Computed values

Sc3BSn (Pm-3m), on the lattice of Sc3BPb / PBE / lowest optical phonon at the zone centre (negative if imaginary): 118.3 cm⁻¹
Mg3CdZn2O6 (P3m1), -1% uniaxial strain along [11-20] / PBE / volume: 13 Å³ per atom
orthorhombic FePd3 (Pmmm) / PET-OMat-S (machine-learned potential) / bulk modulus: 133 GPa [experimental value: FePd3 (atomically ordered cubic (Cu3Au type), Pm-3m): bulk modulus 183 GPa (high-pressure powder neutron diffraction)]
half-Heusler MgNiBi, at a pressure of 1 GPa / PBEsol / density of states within about 0.2 eV of the Fermi level: 0.472 states/eV per atom / mean Fermi velocity: 6.912 10⁵ m/s